{"formula": "AlB2N3", "sg": "P-4m2", "case": "+1.5% biaxial strain in the (001) plane", "xc": "DFT-PBEsol", "volume [Å³/atom]": 7.4}
{"formula": "IrCoNi2Si2", "sg": "P4mm", "xc": "DFT (r2SCAN)", "magnetic moment per atom [μ_B/atom]": 0.26}
{"formula": "Ti5Te", "sg": "C2/m", "xc": "hybrid DFT (HSE06)", "volume [Å³/atom]": 17.5}
{"formula": "PtMn", "sg": "P4/mmm", "xc": "WC", "magnetic moment per atom [μ_B/atom]": 0.00}
{"formula": "In2Ga2PAs3", "sg": "P3m1", "case": "+2.4% uniaxial strain along [0001]", "xc": "vdW-DF2", "elastic strain energy [meV per atom]": 4.474, "tension-positive uniaxial stress [GPa]": 2.033}
{"formula": "Hf2ZrAu3Ag3Zn3", "sg": "Imm2", "xc": "DFT (LDA)", "remark": "doubtful: it includes the strain energy of another functional's geometry", "energy of mixing ΔE_mix (reference states: HfAuAgZn and ZrAuAgZn, both in space group F-43m) [meV per atom]": -1.027}
{"formula": "Ti2SiC", "sg": "P4/mmm", "case": "+1% [100] uniaxial strain", "xc": "DFT (LDA)", "minimum optical phonon frequency ω_min at the Γ point (imaginary modes negative) [1/cm]": 55.01}
{"formula": "MgZn2S2Te", "sg": "Imm2", "xc": "DFT-PBEsol", "remark": "doubtful", "average electronic part of the relative permittivity": 6.293, "mean κ_lat (T = 300 K) [W/mK]": 8.078, "κl,avg (300 K, no isotope scattering) [W/mK]": 8.382, "direction-averaged n(0)": 2.509}
{"formula": "2H-SnS2", "sg": "P-3m1", "xc": "rev-vdW-DF2", "minimum optical phonon frequency ω_min at the Γ point (imaginary modes negative) [1/cm]": 194.2, "mean κ_lat (T = 300 K) [W/mK]": 9.310, "κ_lat ⊥ c at room temperature [W/mK]": 12.82, "κl,avg (300 K, no isotope scattering) [W/mK]": 9.493, "measured": "SnS2 (P-3m1): thermal conductivity 3.45 W/(m K) (nanostructure, 16 nm, in the basal plane, 295 K, microfabricated thermoelectric measurement platform)"}
{"formula": "MgZnSe2", "sg": "P3m1", "xc": "DFT-PBEsol", "bulk modulus K [GPa]": 55}
{"formula": "Ca3Ag2Al", "sg": "P4/mmm", "xc": "DFT (LDA)", "volume [Å³/atom]": 23.2}
{"formula": "VN2S6", "sg": "R3", "case": "under biaxial strain of +2.25% in the (0001) plane", "xc": "r2SCAN+D3(BJ)", "remark": "doubtful: two programs disagree under rVV10", "unit-cell parameter c [angstrom]": 17.54}
{"formula": "Ga4AlP3As2", "sg": "R3m", "case": "under biaxial strain of -1.5% in the (10-10) plane", "xc": "GFN1-xTB (tight binding)", "volume [Å³/atom]": 22.2}
{"formula": "TaV2N3", "sg": "R32", "xc": "PBEsol+DMFT", "highest long-lived on-site d-electron moment in the paramagnetic (PM) phase [Bohr magnetons]": 0.060, "largest instantaneous d-electron local moment [Bohr magnetons]": 1.666, "quasiparticle mass enhancement factor m*/mb": 1.203}
{"formula": "Pd2Ni3Sn2", "sg": "R-3m", "xc": "hybrid DFT (HSE06)", "enthalpy of formation [eV/atom]": -0.33}
{"formula": "CaPbCdO2ICl", "sg": "Cm", "xc": "DFT-PBEsol", "minimum optical phonon frequency ω_min at the Γ point (imaginary modes negative) [1/cm]": 54.36, "average electronic part of the relative permittivity": 4.930, "direction-averaged n(0)": 2.220}